- SnZrS$_3$ in Pnma, No. 62: MS2 (remark: without LO-TO splitting) highest zone-center phonon 338 cm⁻¹; vs lab value: highest zone-centre phonon = 331.5 cm⁻¹ (single crystal, 5 K, Raman)
- FePS$_3$ in C2/m, No. 12: optB86b-vdW (remark: without LO-TO splitting) highest zone-center phonon 512 cm⁻¹; vs lab value: highest zone-centre phonon = 580 cm⁻¹ (at room temperature, by Raman scattering, on a single crystal)
- TbPO4 in I41/amd: r2SCAN+rVV10 (remark: without LO-TO splitting) highest zone-center phonon 1061 cm⁻¹; vs lab value: highest zone-centre phonon = 1049 cm⁻¹ (zircon, single crystal, 298 K, highest Raman-active mode, B1g internal; 11 of 12 expected Raman modes observed, polarized Raman)
- BN in F-43m: r2SCANh (remark: without LO-TO splitting) highest zone-center phonon 1061 cm⁻¹; vs lab value: highest zone-centre phonon = 1056 cm⁻¹ (zinc blende (cubic), Raman scattering)
- Li$_2$GeO$_3$ in Cmc2$_1$, No. 36: HSE06 (remark: without LO-TO splitting) highest zone-center phonon 820 cm⁻¹
- wurtzite CdSe in P63mc: BLYP (remark: without LO-TO splitting) highest zone-center phonon 162 cm⁻¹
- gray tin (Sn): LAK (remark: without LO-TO splitting) highest zone-center phonon 176 cm⁻¹; vs lab value: Sn (alpha (diamond cubic), Fd-3m): highest zone-centre phonon = 196.7 cm⁻¹ (film, 300 K, Raman mapping)
- GaN: optB88-vdW (remark: without LO-TO splitting) highest zone-center phonon 661 cm⁻¹; vs lab value: highest zone-centre phonon = 692 cm⁻¹ (300 K, inelastic x-ray scattering)
- GaAs: PET-MAD, harmonic, on a structure that the potential relaxed and DFT didn't (remark: without LO-TO splitting) highest zone-center phonon 259 cm⁻¹; vs lab value: highest zone-centre phonon = 268.2 cm⁻¹ (far-infrared ellipsometry)
- PtSe2 in P-3m1: BLYP (remark: it relaxed far from the starting structure; without LO-TO splitting) highest zone-center phonon 210 cm⁻¹
- corundum-type Mg4Ta2O9 in P-3c1: HSEsol (remark: without LO-TO splitting) highest zone-center phonon 840 cm⁻¹; vs lab value: highest zone-centre phonon = 823 cm⁻¹ (powder, 84 K, Raman scattering)
- rutile ZnF$_2$ in P4$_2$/mnm, No. 136: r2SCANh (remark: without LO-TO splitting) highest zone-center phonon 528 cm⁻¹; vs lab value: highest zone-centre phonon = 522 cm⁻¹ (rutile, single crystal, B2g mode)
- hcp Mg in P6$_3$/mmc, No. 194: r2SCAN-L (remark: without LO-TO splitting) highest zone-center phonon 263 cm⁻¹; vs lab value: highest zone-centre phonon = 7.23 THz (hcp, 290 K, Γ3+ mode, from force-constant fit to measured phonon data)
- monoclinic Ga2S3 in Cc: BEEF-vdW (remark: without LO-TO splitting) highest zone-center phonon 379 cm⁻¹; vs lab value: highest zone-centre phonon = 407 cm⁻¹ (powder, Raman scattering)
- EuKGeS$_4$ in P2$_1$, No. 4: r2SCAN+D3 (remark: without LO-TO splitting) highest zone-center phonon 409 cm⁻¹
- fluorite EuF$_2$: PBE0 (remark: without LO-TO splitting) highest zone-center phonon 277 cm⁻¹
- scheelite-type MoCaO$_4$ in I4$_1$/a, No. 88: r2SCAN0 (remark: without LO-TO splitting) highest zone-center phonon 945 cm⁻¹; vs lab value: highest zone-centre phonon = 877 cm⁻¹ (Raman spectroscopy)
- orthorhombic W$_3$Al$_2$O$_{12}$: r2SCAN+D3 (remark: D3 may have made this false; without LO-TO splitting) highest zone-center phonon 1063 cm⁻¹
- rutile SnO$_2$: AM05 (remark: without LO-TO splitting) highest zone-center phonon 729 cm⁻¹; vs lab value: highest zone-centre phonon = 782 cm⁻¹ (rutile, single crystal, B2g, Raman active)
- CrSc$_3$O$_6$ in R$\bar{3}$, No. 148: r2SCAN+U (remark: without LO-TO splitting) highest zone-center phonon 698 cm⁻¹
- zincblende AlN: rev-vdW-DF2 (remark: without LO-TO splitting) highest zone-center phonon 648 cm⁻¹; vs lab value: AlN (F-43m): highest zone-centre phonon = 646 cm⁻¹ (film, infrared spectroscopic ellipsometry)
- layered perovskite TiSr$_2$O$_4$: PBEsol (remark: without LO-TO splitting) highest zone-center phonon 558 cm⁻¹; vs lab value: highest zone-centre phonon = 578 cm⁻¹ (powder, Raman)
- rhombohedral CrBr$_3$: optB88-vdW (remark: without LO-TO splitting) highest zone-center phonon 288 cm⁻¹; vs lab value: highest zone-centre phonon = 278 cm⁻¹ (rhombohedral BiI3 type, single crystal, Raman spectroscopy)
- orthorhombic PdSe2 in Pbca: revPBE (remark: it relaxed far from the starting structure; without LO-TO splitting) highest zone-center phonon 252 cm⁻¹; vs lab value: highest zone-centre phonon = 271.5 cm⁻¹ (orthorhombic puckered pentagonal layered, 300 K, Raman)